| crystal | space group | system | theory | remark | result | observed |
|---|---|---|---|---|---|---|
| CoNiAl<sub>2</sub> | Cmcm | (001)-plane biaxial strain: -1% | MACE-MPA-0 (machine-learned potential) | - | energy relative to the unstrained cell 2.717 meV/atom; mean in-plane stress, positive in tension -3.780 GPa | - |
| Ta<sub>2</sub>O<sub>5</sub> | Cmmm | uniaxial strain ε = +2.4% along [010] | PBEsol | - | longest distance from O to its first shell of neighbours 2.247 Å; mean transverse strain -0.682 % | - |
| InScAlN<sub>3</sub> | P3m1 | lattice parameters set to InGaAlN<sub>3</sub> values | BLYP | - | theoretical smallest direct gap 1.218 eV | - |
| GaB<sub>2</sub>As<sub>3</sub> | P3m1 | - | PBE0 | - | theoretical band gap 1.55 eV | - |
| 4H-ZnS | P6<sub>3</sub>mc | - | PW91 | - | theoretical band gap 2.23 eV | band gap = 3.85 eV (4H) |
| In3Al2As5 | Cm | - | LDA | doubtful: the gap is so narrow that the bands may be inverted | hole mass (harmonic mean over directions) 0.058 m_e | - |
| rutile VO2 | P42/mnm | - | revTPSS | - | net moment 0.33 μB per atom | - |
| HfSn<sub>3</sub>O<sub>8</sub> | P-42m | 4 GPa | SCAN | - | mean electron mass 0.26 electron masses | - |
| VW<sub>2</sub>CN<sub>2</sub> | Amm2 | - | LDA | - | energy of formation -0.86 eV per atom | - |
| Ti<sub>4</sub>IrAu<sub>3</sub> | P4/mmm | - | PBEsol | - | density 12.54 g/cm³; mean distance to the nearest neighbour 2.721 Å; lattice constant a 6.652 Å; lattice constant c 2.916 Å; mean distance from the Au site to its 14 nearest neighbours 2.967 Å | - |
| rocksalt LiF | - | - | PBE0@PBE | - | theoretical band gap 12.32 eV | band gap = 13.7 eV (single crystal, optical absorption) |
| Mn<sub>2</sub>NH | R-3m | - | PBEsol | - | net moment 0.89 μB per atom | - |
| WC-type NbN | P-6m2 | - | PBE | - | transverse speed of sound in a polycrystal 5.135 km/s; elastic Debye temperature 762.2 K | NbN (hexagonal epsilon-NbN, P63/mmc): transverse speed of sound = 4.91 km/s (ceramic, 300 K, ultrasonic interferometry), Debye temperature = 738 K (ceramic, 300 K, from elastic constants, ultrasonic interferometry) |
| Fe<sub>4</sub>Co<sub>3</sub>Pt | P4/mmm | lattice parameters set to Fe<sub>4</sub>Co<sub>3</sub>Ni values | PBE | - | mean distance to the nearest neighbour 2.436 Å; mean distance from the Pt site to its 8 nearest neighbours 2.516 Å | - |
| TlBiS<sub>2</sub> | R-3m | uniaxial strain ε = -1.2% along [11-20] | PET-OMat-S (machine-learned potential) | - | volume 27.6 Å³ per atom | unstrained TlBiS2 (R-3m): volume = 26.59 Å³/atom (295 K, diffraction) |
| CdZnSSe | P3m1 | 4 GPa | LDA | without LO-TO splitting | top optical phonon 307 cm⁻¹ | - |